First-principles data

TiMoTe4, 2D sheet
functional: DFT (r2SCAN)
electronic density of states near the Fermi level (within about 0.4 eV): 0.639 states/eV per atom

B2 nickel monoaluminide in Pm-3m
functional: DFT (PBE)
average volume per atom: 12.1 Å³ per atom
observed: volume = 11.96 Å³/atom (diffraction)

SnGe3 in P-3m1, (10-10)-oriented surface, hydrogen-terminated film, 14.4 Å thick
functional: PBE0+D3(BJ)-ATM
computed E_gap: 1.41 eV

SrZn2Sb2 in P-3m1
functional: PET-OMat-S (machine-learned potential)
average volume per atom: 28.0 Å³ per atom
observed: volume = 27.06 Å³/atom (diffraction)

SrTe2 in Pa-3
functional: DFT (PBE)
cell length a: 7.933 Å
D_calc: 4.561 g/cm³
mean nearest-neighbour (NN) spacing: 2.977 Å
shortest interatomic distance d_min: 2.784 Å

CoNiGeSi in Pmn21, gallium-for-cobalt substitution, 25% Ga doping
functional: DFT (PBE)
electronic density of states near the Fermi level (within about 0.4 eV): 0.355 states/eV per atom

hcp iridium in P63/mmc, (10-10)-oriented surface, 9.5 Å thick layer
functional: r²SCAN+rVV10
remark: doubtful: it includes the strain energy of another functional's geometry
surface energy: 2.78 J/m²

YInGa2O6 in R3
functional: DFT (PBE)
cell length a: 5.406 Å
lattice parameter c: 14.24 Å

W2GeSi3 in Amm2, (0 1 0)-oriented surface, 9.1 Å thick layer
functional: DFT (LDA)
remark: doubtful: it includes the strain energy of another functional's geometry
surface energy: 2.42 J/m²

δ-AuSn in P63/mmc, (10-10)-oriented surface, 15.3 Å thick layer
functional: DFT (PBEsol)
computed E_gap: 0.00 eV
observed: bulk AuSn (B8_1, P63/mmc): band gap = 0 eV (a metal, no gap)

Pb in Fm-3m
functional: DFT (PBEsol)
electronic density of states near the Fermi level (within about 0.2 eV): 0.491 states/eV per atom
⟨vF⟩: 14.29 10⁵ m/s

Cd2MgZnS3Te in Pm, thallium-for-cadmium substitution (next to 3 S and 1 Te), site fraction 1/8
functional: PBE+D3(BJ)
total spin moment ms of the cell: 0.924 μ_B
maximum atom-resolved spin moment: 0.176 μ_B

Al3As2Sb in Imm2, (0 1 0)-oriented surface, 18.6 Å thick layer
functional: PET-OMat-S (machine-learned potential)
surface energy: 0.71 J/m²

Mg3CdHg2Zn2Te8 in C2
functional: GLLB-SC
hole effective mass (harmonic mean over directions): 0.276 m0

Ge2N2O in Cmc21
functional: DFT (PBEsol)
cell length a: 9.375 Å
unit-cell parameter b: 5.795 Å
lattice parameter c: 5.143 Å
observed: a = 9.312, b = 5.755, c = 5.105 Å (time-of-flight neutron diffraction, on the paper's own axes)

InGa2Al2As5 in Cm, tin-for-arsenic substitution (next to 3 Ga and 1 In), site fraction 1/15
functional: PET-OMat-S (machine-learned potential)
ΔE_sub: 1.17 eV

BAs in P63/mmc, sheet, 3 layers
functional: rev-vdW-DF2
remark: doubtful
thickness d from the bottommost to the topmost atom: 7.399 Å

CuAu-ordered InGaP2 in P-4m2, Sn substituting for Ga, 1 in 8
functional: DFT (PBE)
computed widest DOS gap near the Fermi level EF: 0.769 eV
computed HOMO-LUMO gap: 0.000 eV
observed: undoped InGaP2 (alloy, F-43m): band gap = 1.9 eV (295 K)

Zn3CdO4 in Pm-3m
functional: DFT (PBE)
average volume per atom: 11.2 Å³ per atom

Hg4Mg3Zn3S4Te6 in Pm
functional: DFT (PBEsol)
average volume per atom: 28.3 Å³ per atom

Hf4Se3Te5 in P3m1
functional: DFT (PBE)
electronic density of states near the Fermi level (within about 0.4 eV): 0.248 states/eV per atom

ZrSnTe4 in P-3m1, Al substituting for Sn, 1 in 4
functional: r²SCAN+D3(BJ)
remark: doubtful
lattice parameter c: 13.52 Å

SnGeSi in P3m1, neutral silicon vacancy (next to 3 Ge and 1 Sn), supercell size: 24 atoms
functional: DFT (r2SCAN)
electronic density of states near the Fermi level (within about 0.4 eV): 0.132 states/eV per atom

tantalum diarsenide (TaAs2) in C2/m, (0 0 1)-oriented surface, 13.5 Å thick layer
functional: DFT (PBEsol)
electron work function: 5.03 eV

LaIn3 in Pm-3m, barium-for-lanthanum substitution, site fraction 1/8
functional: DFT (PBE)
electronic density of states near the Fermi level (within about 0.4 eV): 0.489 states/eV per atom

NaSnS2 in R-3m, (11-20)-oriented surface, 7.7 Å thick layer
functional: SevenNet-l3i5 (machine-learned potential)
surface energy: 0.06 J/m²

gamma-TiCu in P4/nmm, (1 0 1)-oriented surface, 11.1 Å thick layer
functional: DFT (PBEsol)
electron work function: 4.39 eV

Y3Ru in Pnma, (010) surface, 9.1 Å film
functional: DFT (PBEsol)
surface energy: 1.10 J/m²

HgSbSeS2, 2D sheet
functional: PBEsol+D3
hole effective mass (harmonic mean over directions): 0.463 m0

Ti3NiSi4 in Pm, germanium-for-silicon substitution (10-fold site), 12.5% Ge doping
functional: rev-vdW-DF2
electronic density of states near the Fermi level (within about 0.4 eV): 0.523 states/eV per atom

Zr2CN in P4/mmm, neutral zirconium vacancy (next to 4 C and 2 N), 32 atoms per supercell, pure elements as reference
functional: DFT (r2SCAN)
formation energy E_f: 6.35 eV

Hf3TiC4 in Pm-3m, N substituting for C (next to 4 Hf and 2 Ti), 1 in 16
functional: PET-MAD-S 1.6 (machine-learned potential)
ΔE_sub: -2.31 eV